Simulation summary

| Formula | Space group | System | Method | Remark | Result | experiment |
|---|---|---|---|---|---|---|
| WTe₂ | - | 2D sheet | PBE0@PBE | - | electron affinity (EA) 2.89 eV | - |
| FeTeSe | Pmn21 | +0.75% uniaxial strain along [010] | GGA-PBE | without LO-TO splitting | highest phonon wavenumber at q = 0 (without LO–TO splitting) 276 1/cm | - |
| Ta₂Mo₃Co₃ | Amm2 | - | GGA-PBE | - | volume per atom 14.5 Å³/atom | - |
| Ge₃Si₃N₈ | P-6 | (0001) in-plane biaxial strain of +2% | GGA-PBE | without LO-TO splitting | highest phonon wavenumber at q = 0 (without LO–TO splitting) 920 1/cm | - |
| Pt₂Pd₂GeNi | Pmmm | - | LDA | doubtful: it includes the strain energy of another functional's geometry | ΔE_f -0.03 eV per atom | - |
| Pb2SSe | P4/mmm | - | HSE06@PBE | - | calculated smallest valence-to-conduction band gap at the same k-point 0.701 eV | PbS0.5Se0.5 (alloy, Fm-3m): band gap = 0.33 eV (300 K) |
| delafossite-type CuTaN₂ | - | uniaxial [1-100] strain of -1% | GGA-PBE | - | hole effective mass m_h* harmonically averaged over directions 0.332 m_e; E_strained − E_unstrained 1.324 meV per atom; tension-positive uniaxial stress -3.198 GPa | - |
| InGaAlP3 | P3m1 | P3m1 order with 0% unlike pairs | PBE0@PBE | - | calculated energy gap 2.57 eV | - |